Experiment gives TaCo2 (Fd-3m) a = 6.72 Å (MgCu2 type (C15)). DFT (LDA) predicts that C15 TaCo2 (Fd-3m) has a cell parameter a of 6.582 Å.
Experimentally, ZrSeS (P-3m1) has a band gap of 1.46 eV (single crystal, n-type, approximate). revTPSS predicts that ZrSeS (P3m1, trigonal) has a calculated band gap Eg of 0.61 eV.
In the lab, Fe3Al (Fm-3m) shows a = 5.792 Å (BiF3 type (D03)). hybrid DFT (HSE06) predicts that Fe3Al (Fm-3m) has a cell parameter a of 5.903 Å.
r2SCAN+rVV10 predicts that IrO2 (P42/mnm, tetragonal) has a spin magnetic moment of Ir of 0.00 Bohr magnetons.
As measured, RbBO2 (R-3c) has a = 13.157, c = 7.743 Å (293 K). rVV10 predicts that RbBO2 (R-3c) has a cell parameter a of 13.252 Å and a c lattice constant of 7.580 Å.
In the lab, ZnSiP2 (I-42d) shows an electronic permittivity of 9.4 (in the basal plane). hybrid DFT (HSE06) gives chalcopyrite ZnSiP2 (I-42d, tetragonal) an ion-clamped dielectric constant of 8.86.
In the lab, K3Ta2AsSe11 (Cc) shows a volume of 27.78 Å³/atom (diffraction). r2SCANh predicts that K3Ta2AsSe11 (Cc) has a volume of 28.9 Å³ per atom.
vdW-DF3-opt2 predicts that Laves phase Bi2Cs (Fd-3m, cubic) has an E_form of -0.40 eV/atom.
r2SCAN+D4 predicts that zircon VLuO4 (remark: the highest polar mode's) has a TO phonon wavenumber at the Brillouin zone centre of 833 cm^-1.
hybrid DFT (HSE06) predicts that Rb2Zn3(SeO3)4 (P21/c) (on the r2SCAN structure) has a calculated smallest valence-to-conduction band separation at the same k-point of 5.67 eV.
DFT (r2SCAN) predicts that orthorhombic ZnSb has a C33 of 104 GPa, a C44 of 23.0 GPa and a C66 of 37.6 GPa.
As measured, RuGe (P213) has a band gap of 0.15 eV (B20 cubic, ceramic, electrical resistivity). r2SCANh gives FeSi-type RuGe a calculated smallest valence-to-conduction band separation at the same k-point of 0.69 eV.
MS2 gives scacchite (MnCl2) (R-3m) a volume of 24.2 Å³ per atom.
Experimentally, Na2B8O13 (P21/c) has a formation enthalpy of -5902.8 kJ/mol (298 K). revPBE+D3 gives Na2B8O13 (P21/c) an E_form of -2.32 eV/atom.
In the lab, MnGeO3 (Pbca) shows an ordered moment of 4.27 μB (orthopyroxene (enstatite type), for Mn, 4.2 K, first Mn sublattice, neutron diffraction). B3LYP predicts that MnGeO3 (Pbca) has a spin magnetic moment of Mn of 4.21 Bohr magnetons.
HSE06+D3 predicts that Mn7SiO12 (I41/acd, tetragonal) (remark: D3 may have made this false; near a switch in D3) has an aggregate shear modulus of 78.7 GPa, an aggregate Young's modulus of 209 GPa, a polycrystalline Poisson's ratio ν of 0.325, a C11 of 295 GPa, a C12 of 141 GPa and a C13 of 145 GPa.